Q: What does HSE06@PBE give for a (10-10) slab of wurtzite aluminum nitride (8.1 Å thin film)?
A: The electron affinity is 2.67 eV.
When AlN (wurtzite, P63mc) is measured, the electron affinity is 1.9 eV (298 K).

Task: estimate the PBEsol result for a (11-20) slab of aluminum oxide in R-3, rhombohedral (7.2 Å thin film).
Answer: electron affinity 3.72 eV
As measured, Al2O3 (amorphous) has an electron affinity of 3 eV.

Task: estimate the PW91 result for the (001) surface of rock-salt ScN in Fm-3m (6.8 Å film).
Answer: electron affinity 3.09 eV

Task: estimate the PBE result for a (11-20) slab of ordered AlP0.2As0.8 in R3m, rhombohedral (8.0 Å thin film).
Answer: electron affinity 4.23 eV

Q: What does PBE give for a (11-20) slab of zinc silicon phosphide in P3m1, trigonal (7.5 Å thin film)?
A: The electron affinity is 4.65 eV.

Task: estimate the PBEsol result for the (11-20) surface of HfSiC2 in R3m (6.6 Å film).
Answer: electron affinity 3.03 eV

Q: What does PBE+D3(BJ) give for a (010) film of InAl2P3 (about 12 Å thick ({110} on the underlying cubic axes), with N for the outermost P)?
A: The electron affinity is 4.27 eV.

Task: estimate the PBEsol+D3 result for a (10-10) slab of wurtzite indium arsenide in P63mc, hexagonal (3.7 Å thin film).
Answer: electron affinity 3.46 eV
In experiments on InAs (F-43m), the electron affinity is 4.9 eV.

Task: estimate the HSEsol result for a (001) slab of monoclinic hafnia in P21/c, monoclinic (5.2 Å thin film) (remark: doubtful: the cells may differ in a second way, such as a distortion that only some of them made, so their differences needn't come from the stated change).
Answer: electron affinity 2.49 eV
Measurements on HfO2 (phase not stated) find an electron affinity of 2.7 eV.

Task: estimate the PBE0@PBE result for a (100) slab of Hf1 Mo1 O5 in Pmn21, orthorhombic (3.8 Å thin film).
Answer: electron affinity 3.43 eV

Task: estimate the PBE result for a (11-20) slab of ordered AlP0.5Sb0.5 in R3m, rhombohedral (16.6 Å thin film).
Answer: electron affinity 4.23 eV

Task: estimate the PBEsol result for a (11-20) slab of As1 Ga3 Sb2 in P3m1, trigonal (6.3 Å thin film).
Answer: electron affinity 4.62 eV

Q: What does r2SCAN give for the (010) surface of CdHg2Te3 in Imm2 (6.9 Å film)?
A: The electron affinity is 3.98 eV.

Q: What does r²SCAN+rVV10 give for a (110) slab of zinc-blende gallium phosphide (3.9 Å thin film)?
A: The electron affinity is 3.70 eV.
When the (110) surface of GaP (F-43m) is measured, the electron affinity is 3.45 eV (single crystal, (110) face, cleaved surface, approximate preliminary value, photoemission).

Q: What does PBEsol give for a (11-20) slab of Al1 N3 Sc1 Y1 in P3m1, trigonal (6.4 Å thin film)?
A: The electron affinity is 2.06 eV.

Task: estimate the r2SCAN result for the (100) surface of Cd5S4Se in Imm2 (6.2 Å film).
Answer: electron affinity 3.91 eV

Task: estimate the PBE result for a (100) slab of ordered InSe0.5S0.5 in Pmn21, orthorhombic (6.1 Å thin film).
Answer: electron affinity 4.57 eV

Q: What does PBE give for the (11-20) surface of Be2YN2Br in P-6m2 (7.8 Å film) (remark: doubtful: the cells may differ in a second way, such as a distortion that only some of them made, so their differences needn't come from the stated change)?
A: The electron affinity is 2.86 eV.

Task: estimate the PBEsol result for the (11-20) surface of ScInN2 in P3m1 (7.1 Å film).
Answer: electron affinity 3.29 eV

Q: What does PBE give for a (010) slab of niobium(V) oxide in Pmmn, orthorhombic (6.4 Å thin film)?
A: The electron affinity is 4.13 eV.
When Nb2O5 (phase not stated) is measured, the electron affinity is 4.33 eV.

Task: estimate the PBEsol result for the (11-20) surface of BaNa2S2 in P-3m1 (6.8 Å film).
Answer: electron affinity 2.20 eV

Q: What does PBEsol give for the (11-20) surface of InGaSbAs in R3m (8.6 Å film)?
A: The electron affinity is 3.93 eV.

Task: estimate the LDA result for a (100) slab of Al3 As2 P1 in I-4m2, tetragonal (7.9 Å thin film).
Answer: electron affinity 4.54 eV

Q: What does LDA give for a (100) slab of ordered Sn0.5Si0.5O2 in Pmn21, orthorhombic (8.9 Å thin film)?
A: The electron affinity is 6.17 eV.

Q: What does PBEsol give for the (11-20) surface of InGaP2 in P3m1 (8.0 Å film)?
A: The electron affinity is 3.82 eV.

Task: estimate the LDA result for a sheet of ordered GaSe0.5S0.5 in P3m1, trigonal (1-layer) (remark: doubtful).
Answer: electron affinity 4.14 eV

Task: estimate the r2SCAN result for a (11-20) slab of O2 Sr1 Zr1 in R3m, rhombohedral (5.4 Å thin film).
Answer: electron affinity 2.52 eV

Task: estimate the HSE06@PBE result for a (100) film of MgF2 (about 9 Å thick, with Cl for the outermost F).
Answer: electron affinity 3.54 eV

Q: What does PBE+D3(BJ) give for a sheet of Mo2SeS3 in Cm (2 layers) (remark: doubtful)?
A: The electron affinity is 4.13 eV.

Task: estimate the PBE result for a (010) slab of GST in Cm, monoclinic (6.1 Å thin film).
Answer: electron affinity 3.78 eV

Task: estimate the PW91 result for the (010) surface of Ga3As2Sb in Imm2 (12.3 Å film).
Answer: electron affinity 4.01 eV

Task: estimate the LDA result for a sheet of Cl1 Ga1 Te1.
Answer: electron affinity 4.26 eV